Simulation summary

compound & symmetry & system & expt. & functional & mean atomic volume [Å3/atom] \\
\hline
In$_4$AsSb$_3$ & No. 25 & -1% biaxial strain in the (001) plane & - & GGA-PBEsol & 32.7 \\
NiPt$_2$Au$_9$ & No. 12 & -1.5% biaxial strain in the (001) plane & - & EAM (force field) & 16.0 \\
FrCs$_3$At$_4$ & No. 229 & - & - & GGA-PBEsol & 49.6 \\
Sr2CaSnO & P4/mmm & - & - & HSE & 25.7 \\
Ca$_2$SnO$_4$ & No. 55 & - & volume 13.02 Å³/atom (diffraction) & rigid-ion Morse (force field) & 13.2 \\
zinc-blende InSb & - & -2% uniaxial strain along [110] & unstrained InSb (F-43m): volume 33.85 Å³/atom (diffraction) & DFT-LDA & 33.4 \\
Ca$_2$MgTe$_2$S & No. 71 & - & - & GGA-PBEsol & 26.8 \\
Zn2SeTe & P3m1 & - & - & SG4 & 25.1 \\
BaSr$_2$Tl$_3$Sn$_3$H$_3$ & No. 146 & - & - & PBEsol+D3(BJ) & 23.7 \\
NaGaSe$_2$ & No. 122 & - & - & r²SCAN & 26.4 \\
AlB$_2$N$_3$ & No. 119 & at 1.5 GPa & - & r²SCAN & 7.3 \\
L12 Pd$_3$Sn & No. 221 & - & volume 15.71 Å³/atom (diffraction) & SOGGA11 & 16.5 \\
TiPt$_2$Se$_6$ & No. 164 & at 8 GPa & - & rVV10 & 19.9 \\
BaAg$_3$Ga & No. 107 & - & - & HSE & 24.8 \\
SiP & No. 164 & -1% biaxial strain in the (0001) plane & unstrained SiP (Cmc21): volume 20.64 Å³/atom (293 K, diffraction) & r2SCAN+D3(BJ) & 20.2 \\
Ba3As2P & P-62m & - & - & r2SCAN+D3(BJ) & 34.7 \\
PtPdSi4 & P4/mmm & at 10 GPa & - & GGA-PBEsol & 15.0 \\
cubic SiP$_2$ & - & - & volume 15.36 Å³/atom (diffraction) & r²SCAN & 15.6 \\
NaLuO$_2$ & No. 194 & at 4 GPa & - & PET-MAD-S 1.6 (machine-learned potential) & 12.6 \\
K$_2$Sb$_2$STe$_2$Se & No. 1 & - & - & PET-OMAD-S (machine-learned potential) & 34.3 \\
Ge$_3$S$_5$Se & No. 8 & +3% biaxial strain in the (001) plane & - & rVV10 & 21.7 \\
ZnTl$_2$SnAs$_4$ & No. 121 & - & - & HISS & 27.2 \\
Hf$_2$GaSb$_3$ & No. 115 & at 6 GPa & - & GGA-PBEsol & 20.4 \\
CdMgSe$_2$ & No. 26 & - & - & HSE12s & 27.6 \\